Calculations on orthorhombic aluminum(III) oxide in Pbcn with rigid-ion Morse (force field) yield a volume of 8.2 Å^3/atom. Experimentally, Al2O3 (R-3c) has a volume of 8.50 Å³/atom (diffraction).
With DFT-PBEsol, we obtain for neutral Sn on the Ge site (next to 3 Ge and 1 Sn) in trigonal Ge4SiSn in P3m1 (supercell of 24 atoms) a density of states within about 0.4 eV of the Fermi energy of 0.084 states/eV per atom.